With HSEsol, we obtain for tetragonal AgMnSe2 (I-42d) (remark: not the ground state; doubtful: it relaxed to a cell whose proportions differ from the given one's by over 8%) a volume of 24.4 Å³/atom. With PET-MAD-S 1.6 (machine-learned potential), we obtain for ScGaAl (Pmma) a volume of 17.6 Å³/atom. Calculations on monoclinic Li5NbO5 (C2/m) with DFT-r2SCAN yield a volume of 9.7 Å³/atom. With PBEsol+U, we obtain for orthorhombic Mg2NiO3 (Immm) (-1.5% uniaxial strain along [100]) a volume of 9.0 Å³/atom. Calculations on Cs2BiOF5 (I4mm) with MS-PBEl yield a volume of 25.6 Å³/atom. With mBEEF, we obtain for orthorhombic Sc2SSe2 (Immm) (at 1 GPa) a volume of 23.4 Å³/atom. Calculations on tetragonal Cu2ZnBr4 (P-42m) (at 4.5 GPa) with DFT-PBEsol yield a volume of 21.7 Å³/atom. Calculations on orthorhombic CdSnPAs (I212121) with HISS yield a volume of 26.4 Å³/atom. With WC, we obtain for L12 Pt3Ti (Pm-3m) a volume of 14.9 Å³/atom. In experiments on Pt3Ti (Pm-3m), the volume is 14.80 Å³/atom (diffraction). Calculations on tetragonal MgAg2SnSe4 (P-42m) with DFT-r2SCAN yield a volume of 27.4 Å³/atom. With DFT-HSE06, we obtain for trigonal Co3Ag2Ru3 (P3m1) (remark: not the ground state; doubtful) a volume of 14.1 Å³/atom. With DFT-r2SCAN, we obtain for orthorhombic CuSn5 (Cmmm) a volume of 24.3 Å³/atom. Calculations on rhombohedral NaCeS2 (R-3m) with HSE03 yield a volume of 25.0 Å³/atom. With DFT-HSE06, we obtain for monoclinic Ga2AlInAs3Sb (Cm) a volume of 25.7 Å³/atom. With r²SCAN+D3(BJ), we obtain for tetragonal bromine (Br) (I4/m) a volume of 35.5 Å³/atom. Measurements on Br (Cmce) find a volume of 31.89 Å³/atom (5 K, diffraction). Calculations on SiSeH2 (Cm) with SCAN+rVV10 (remark: doubtful: it relaxed to a cell whose proportions differ from the given one's by over 8%) yield a volume of 20.2 Å³/atom. With OFR2, we obtain for orthorhombic Sc2Ru3Al (Cmmm) a volume of 15.1 Å³/atom. Calculations on Cu2Si (P-62m) with PET-MAD-S 1.6 (machine-learned potential) yield a volume of 12.0 Å³/atom. With r²SCAN+rVV10, we obtain for FeCu2Al4 (I4/mmm) a volume of 13.6 Å³/atom. With DFT-r2SCAN, we obtain for hexagonal IrB3 (P-6m2) a volume of 8.5 Å³/atom. Calculations on monoclinic Sc4SbTe4 (C2/m) with r²SCAN+D3(BJ)-ATM yield a volume of 27.5 Å³/atom. With DFT-PBEsol, we obtain for delafossite RhPdO2 (-3% uniaxial strain along [11-20]) a volume of 11.7 Å³/atom. Calculations on monoclinic GeSi3C6 (Cm) (at 10 GPa) with DFT-HSE06 yield a volume of 9.3 Å³/atom. Calculations on monoclinic diphosphorus trisulfide (P2S3) (P21/c) with rVV10 (remark: doubtful: two programs disagree under rVV10) yield a volume of 23.0 Å³/atom.